DFT results

GGA-PBEsol predicts that Tl₄SiGe₃P₄ (space group Cm) has a N(E) within ~0.4 eV of EF of 0.066 states/eV per atom, a shear modulus (VRH average) of 31.87 GPa, a Young's modulus E in the Hill approximation of 80.78 GPa, a Hill-averaged Poisson ratio of 0.267, a longitudinal wave speed cL in a polycrystal of 3.936 km/s and a vt (polycrystal) of 2.218 km/s. HSE06 gives ScMoV4 (space group F-43m) a N(E) within ~0.2 eV of EF of 1.524 states/eV per atom. HSE12s gives BeZnTe₂ (space group P4̄m2) (uniaxial ε_[110] = +1.6%, ε⊥ = 0) a calculated smallest direct gap of 2.782 eV. As measured, unstrained Co3Si (phase not stated) has a band gap of 0 eV (metallic, no gap). r²SCAN predicts that Co3Si (space group Pm-3m) (+1.5% biaxial strain in the (111) plane) has a calculated VBM–CBM gap of 0.0 eV. EAM (force field) gives TiAu₄ (space group I4/m) (remark: without LO-TO splitting) a highest Γ-point phonon frequency of 187 cm⁻¹. HSE06 predicts that BaSbBiO6 (space group P312) has a calculated VBM–CBM gap of 3.5 eV. HSE06 predicts that Pd₃Pt₅ (space group Amm2) has a mean atomic volume of 15 Å³ per atom. GGA-PBEsol predicts that CdY2SiO6 (space group R-3) has a compression modulus of 143 GPa. HSE06 predicts that AlHfBi (space group P4/nmm) has a lowest zone-center optical phonon frequency (negative if imaginary) of 48.13 cm⁻¹. In the lab, unstrained ZrN (Fm-3m) shows a band gap of 0 eV (a metal, no gap). TPSS predicts that B1 ZrN (uniaxial strain ∥ [111]: -1.5%) has a calculated VBM–CBM gap of 0.0 eV. GGA-PBEsol predicts that Mg₂Ni₄AsP₃ (space group Amm2) has a N(E) within ~0.2 eV of EF of 0.427 states/eV per atom. LDA gives Zr₂PbGeS₆Se₂ (space group Cm) a mean atomic volume of 22 Å³ per atom. GGA-PBEsol predicts that Zn₂Hg₂STe₃ (space group R3m) (at the lattice parameters of Cd₂Hg₂STe₃) has a mean nearest-neighbour distance of 2.650 Å and a mean distance d_avg of the 4 nearest atoms from the Zn site of 2.693 Å. MACE-MPA-0 (machine-learned potential) predicts that PdNi₂Al (space group P4/mmm) has a formation energy per atom of -0.5 eV atom⁻¹. PET-OMat-S (machine-learned potential) gives SrZnSi (space group P63/mmc) a mean atomic volume of 24 Å³ per atom. LDA predicts that NiAs-type NbS (space group P6₃/mmc) (remark: without LO-TO splitting) has a highest Γ-point phonon frequency of 404 cm⁻¹. r²SCAN gives TiMoSi₂C₄ (space group P3m1) (at 4 GPa) a N(E) within ~0.2 eV of EF of 0.221 states/eV per atom. GGA-PBEsol predicts that Sr₂GeN₂F₂ (space group P3̄m1) has a second-order elastic constant C33 of 138.4 GPa, a second-order elastic constant C44 of 3.54 GPa and a Hill-averaged Poisson ratio of 0.405. LDA predicts that TaMo (space group Fd3̄m) has a formation energy per atom of -0.1 eV atom⁻¹. When BaHN (Fm-3m) is measured, the formation enthalpy is -225 kJ/mol (298 K). optB88-vdW gives BaHN (space group I4mm) a formation energy per atom of -0.8 eV atom⁻¹. HSE06 gives Ta₂NbV₃Mn₆ (space group Cmmm) ((010) biaxial strain, ε = +1%) a mean atomic volume of 13 Å³ per atom. SG4 predicts that cubic perovskite BaMoO₃ (uniaxial ε_[111] = -3%, ε⊥ = 0) has a lowest zone-center optical phonon frequency (negative if imaginary) of 140.9 cm⁻¹. HLE16 gives BaO₃ (space group Aea2) (at 5 GPa) an average ε∞ of 2.708 and a direction-averaged n(0) of 1.646. r²SCAN gives Ta₂ZrSi₂C₅ (space group P3m1) a mean atomic volume of 13 Å³ per atom. LDA predicts that In₂Al₃GaAs₄P₂ (space group Cm) (at 1 GPa) has a mean atomic volume of 23 Å³ per atom. In experiments on SnS2 (P-3m1), the band gap is 2.22 eV (hexagonal, 300 K). HSE06+D3(BJ) predicts that 2H-SnS₂ (space group P3̄m1) has a calculated VBM–CBM gap of 2.3 eV. HISS predicts that BaAg₂Si₂ (space group I4/mmm) ((110) biaxial strain, ε = +2%) has a N(E) within ~0.2 eV of EF of 0.301 states/eV per atom, an energy difference ΔE with respect to the unstrained lattice of 7.483 meV per atom and a mean biaxial stress (tension positive) of 2.549 GPa. GGA-PBEsol predicts that Sr2ZrTiO6 (space group C2/m) (+0.8% biaxial strain in the (001) plane) has a mean atomic volume of 13 Å³ per atom. PET-MAD-S 1.6 (machine-learned potential) gives K₂InScS₄ (space group P3̄m1) (remark: without LO-TO splitting) a highest Γ-point phonon frequency of 356 cm⁻¹. GGA-PBEsol predicts that GaAl₂PBi₂ (space group P3m1) (at the lattice parameters of GaAl₂PSb₂) has a N(E) within ~0.2 eV of EF of 0.090 states/eV per atom. PET-MAD-S 1.6 (machine-learned potential) gives AlB₂P₂Sb (space group P3m1) a compression modulus of 101 GPa. vdW-DF-cx predicts that CaIrPd (space group Imma) has a N(E) within ~0.2 eV of EF of 0.567 states/eV per atom.